{"formula": "NiPd2V", "sg": "P4/mmm, No. 123", "case": "lattice fixed to that of VPd2Au", "xc": "r²SCAN", "net magnetic moment μ [μB/atom]": 0.8}
{"formula": "perovskite gadolinium scandium oxide", "case": "uniaxially strained by -1% along [001]", "xc": "BEEF-vdW", "net magnetic moment μ [μB/atom]": 1.4}
{"formula": "CoFeVGe", "sg": "F-43m, No. 216", "case": "lattice fixed to that of VFeCoSi", "xc": "r2SCAN-L", "net magnetic moment μ [μB/atom]": 0.5, "observed": "unstrained CoFeVGe (alloy, Im-3m): saturation moment per atom 0.4481 μB (100 K, magnetization isotherm to 3 T)"}
{"formula": "ZrIrCoAl", "sg": "F-43m", "xc": "LDA", "net magnetic moment μ [μB/atom]": 0.2}
{"formula": "molybdenum(IV) oxide (MoO2)", "sg": "Fm-3m, No. 225", "xc": "r²SCAN", "net magnetic moment μ [μB/atom]": 0.7}
{"formula": "CrZr2N", "sg": "R-3m, No. 166", "xc": "r2SCAN+rVV10", "net magnetic moment μ [μB/atom]": 1.0}
{"formula": "CuCeGe", "sg": "P6_3/mmc, No. 194", "case": "(0001)-plane biaxial strain: +0.8%", "xc": "AM05+SOC", "net magnetic moment μ [μB/atom]": 0.3, "observed": "unstrained CuCeGe (P63/mmc): saturation moment per atom 0.4 μB (powder, 4.2 K, magnetization to 35 T extrapolated to zero field)"}
{"formula": "Ru2VZr", "sg": "P4/mmm, No. 123", "case": "lattice fixed to that of ZrTaRu2", "xc": "GGA-PBEsol", "remark": "doubtful", "net magnetic moment μ [μB/atom]": 0.1}
{"formula": "NiFe2Re", "sg": "P4/mmm, No. 123", "case": "P = 2.5 GPa", "xc": "mBEEF", "net magnetic moment μ [μB/atom]": 0.6}
{"formula": "Cu2Sb-type manganese aluminum germanide", "sg": "P4/nmm, No. 129", "case": "uniaxially strained by +2% along [001]", "xc": "AM05", "net magnetic moment μ [μB/atom]": 0.7, "observed": "unstrained MnAlGe (Cu2Sb type, P4/nmm): saturation moment per atom 0.567 μB"}
{"formula": "ZnRuBa2O6", "sg": "Fm-3m, No. 225", "case": "uniaxially strained by +2% along [111]", "xc": "GGA-PBEsol", "remark": "not the ground state", "net magnetic moment μ [μB/atom]": 0.2}
{"formula": "CoFeTiSi", "sg": "F-43m, No. 216", "case": "(001)-plane biaxial strain: -0.75%", "xc": "r²SCAN", "net magnetic moment μ [μB/atom]": 0.2, "observed": "unstrained CoFeTiSi (F-43m): saturation moment per atom 0.3108 μB (magnetometry)"}
{"formula": "SnMnSr2O6", "sg": "I4/m, No. 87", "xc": "r²SCAN", "net magnetic moment μ [μB/atom]": 0.3}
{"formula": "PtNiCu2", "sg": "P4/mmm, No. 123", "case": "lattice fixed to that of Cu2NiCo", "xc": "LDA (VWN)", "net magnetic moment μ [μB/atom]": 0.0}
{"formula": "Mn2CaNAs", "sg": "Cmcm, No. 63", "xc": "WC", "net magnetic moment μ [μB/atom]": 0.0}
{"formula": "OsFrF6", "sg": "R-3m, No. 166", "case": "(10-10)-plane biaxial strain: +2%", "xc": "MN15-L", "net magnetic moment μ [μB/atom]": 0.4}
{"formula": "Cu3Rh2", "sg": "I4/mmm, No. 139", "case": "P = 16 GPa", "xc": "HISS", "remark": "doubtful: it relaxed to a cell whose proportions differ from the given one's by over 8%", "net magnetic moment μ [μB/atom]": 0.5}
{"formula": "V3S4Se2", "sg": "P3m1, No. 156", "xc": "LAK", "net magnetic moment μ [μB/atom]": 0.3}
{"formula": "Au5IrCr2", "sg": "I4/mmm, No. 139", "xc": "PBEsol+SOC", "net magnetic moment μ [μB/atom]": 1.0}
{"formula": "CuNiCo", "sg": "Imm2, No. 44", "xc": "GAM", "net magnetic moment μ [μB/atom]": 0.8}
{"formula": "CuNiO2", "sg": "C2/m", "case": "-1% biaxial strain in the (001) plane", "xc": "r2SCAN+rVV10", "remark": "doubtful", "net magnetic moment μ [μB/atom]": 0.2}
{"formula": "Hg2Mn2MgTe5", "sg": "Imm2, No. 44", "xc": "AM05+U", "remark": "not the ground state", "net magnetic moment μ [μB/atom]": 1.0}
{"formula": "Bi2TmO4I", "sg": "P4/mmm, No. 123", "xc": "GGA-PBEsol", "net magnetic moment μ [μB/atom]": 0.2}
{"formula": "Co4RhHf", "sg": "F-43m, No. 216", "xc": "GGA-PBEsol", "net magnetic moment μ [μB/atom]": 1.0}
{"formula": "TiBa2LiO6", "sg": "Fm-3m, No. 225", "case": "lattice fixed to that of LiBa2RuO6", "xc": "r2SCAN+SOC", "net magnetic moment μ [μB/atom]": 0.3}
{"formula": "vanadium(II) selenide (VSe)", "sg": "P6_3/mmc, No. 194", "case": "(0001)-plane biaxial strain: -2.4%", "xc": "TPSS", "remark": "not the ground state", "net magnetic moment μ [μB/atom]": 1.3}
{"formula": "manganese metagermanate (MnGeO3)", "sg": "Pmma, No. 51", "xc": "LDA", "remark": "not the ground state", "net magnetic moment μ [μB/atom]": 1.0}
{"formula": "Au2Ir", "sg": "I4/mmm, No. 139", "xc": "optB88-vdW", "net magnetic moment μ [μB/atom]": 0.1}
{"formula": "AlRuBiLaO6", "sg": "R3, No. 146", "xc": "WC", "net magnetic moment μ [μB/atom]": 0.1}
{"formula": "wolframite nickel tungsten oxide", "case": "(001)-plane biaxial strain: -2%", "xc": "PBEsol0", "remark": "not the ground state", "net magnetic moment μ [μB/atom]": 0.3}
{"formula": "Ga3Co4Ge", "sg": "P4/mmm, No. 123", "xc": "AM05", "net magnetic moment μ [μB/atom]": 0.2}
{"formula": "NiCoTe2O2", "sg": "P4mm, No. 99", "xc": "LDA+U", "net magnetic moment μ [μB/atom]": 0.5}